r2SCAN gives monoclinic Ca5Ge4 (C2/m, #12) a volume of 25.7 Å³/atom.
r2SCAN+rVV10 gives a random alloy of SnSe1.848O0.152 (P-3m1) a volume of 25.8 Å³/atom.
r2SCAN+U predicts that 6H-BaFeO3 (P63/mmc, #194) has a volume of 12.8 Å³/atom. As measured, BaFeO3 (R3m) has a volume of 13.08 Å³/atom (293 K, diffraction).
r2SCAN+U predicts that a configurationally random alloy of Ti2V2O7 (P1, #1) has a volume of 10.5 Å³/atom.
r2SCAN predicts that H-phase Ti2CS has a volume of 12.5 Å³/atom. As measured, it has a volume of 12.49 Å³/atom (diffraction).
r2SCAN+U gives Magnéli phase tetravanadium heptoxide a volume of 10.2 Å³/atom. Measurements on V4O7 (P-1) find a volume of 10.04 Å³/atom (diffraction).
r2SCAN+rVV10 gives monoclinic CeYC2Cl2 (Cm, #8) a volume of 20.7 Å³/atom.
r2SCAN gives CuAl2-type AgIn2 a volume of 22.4 Å³/atom. In experiments on it, the volume is 22.17 Å³/atom (diffraction).